## Heusler Co2GeMn
HSE06 hybrid DFT results
DOS near EF (about ±0.4 eV): 0.413 states/eV per atom
DOS spin polarization near EF: -17.78 %
largest atomic spin magnetic moment: 3.602 μ_B
measured: ordered moment = 3.25 μB (for Mn, XMCD)

## titanium rhodium nickel boride Ti2Rh4Ni2B (I4/mmm), (101) face, 13.2 Å thick film
PET-OMat-S (machine-learned potential) results
surface energy: 2.0 J/m2